First-principles data

Q: What does r2SCAN give for fluorite-type Al2Cu (remark: without LO-TO splitting)?
A: The maximum zone-center phonon frequency (no LO-TO splitting) is 288 1/cm.

Task: estimate the PET-OMat-S (machine-learned potential) result for ordered Cd0.25Zn0.75S0.75Se0.25 (space group No. 156) (at the lattice parameters of MgZn3S3Se) (remark: without LO-TO splitting).
Answer: maximum zone-center phonon frequency (no LO-TO splitting) 338 1/cm

Q: What does PBEsol give for rock-salt SnS (space group Fm-3m) (remark: without LO-TO splitting)?
A: The maximum zone-center phonon frequency (no LO-TO splitting) is 39 1/cm.

Task: estimate the rigid-ion Morse (force field) result for O4 Si1 Zr1 (space group No. 216) (remark: without LO-TO splitting).
Answer: maximum zone-center phonon frequency (no LO-TO splitting) 1073 1/cm
When O4 Si1 Zr1 (zircon, tetragonal, I41/amd) is measured, the highest zone-centre phonon is 1008 cm⁻¹ (Raman spectroscopy).

Task: estimate the LDA result for 2H-CuScO2 (remark: without LO-TO splitting).
Answer: maximum zone-center phonon frequency (no LO-TO splitting) 772 1/cm

Task: estimate the PBEsol result for the Ag-In compound AgIn (space group No. 187) (+4.5% equibiaxial strain in (0001)) (remark: without LO-TO splitting).
Answer: maximum zone-center phonon frequency (no LO-TO splitting) 152 1/cm

Q: What does PBEsol give for Cd1 S1 Se1 Sn1 (space group No. 160) (at the lattice parameters of SnGeSSe) (remark: without LO-TO splitting)?
A: The maximum zone-center phonon frequency (no LO-TO splitting) is 195 1/cm.

Q: What does PBE+D3(BJ) give for 2H-GaSb (remark: without LO-TO splitting)?
A: The maximum zone-center phonon frequency (no LO-TO splitting) is 225 1/cm.
Experimentally, GaSb (F-43m) has a highest zone-centre phonon of 226 cm⁻¹ (by Raman scattering, on a bulk sample).